First-principles data

According to DFT (r2SCAN), nickel disulfide (P3̄m1) has a formation energy per atom of -0.3 eV per atom. Experiment gives NiS2 (Pa-3) a formation enthalpy of -0.4315 eV/atom (298 K).

At the DFT (r2SCAN) level, γ''-NbNi₃ (I4/mmm) shows a calculated band-gap energy of 0.0 eV.

At the PBEsol level, C: diamond with 4 H added, in charge state −1, structure b1f3a4 shows an energy relative to the starting structure of -5.15 eV.

According to DFT (PBEsol), ⅔ H + ⅓ Cl on Si(111) at +2% strain has an E_grafting of -0.224 eV per site.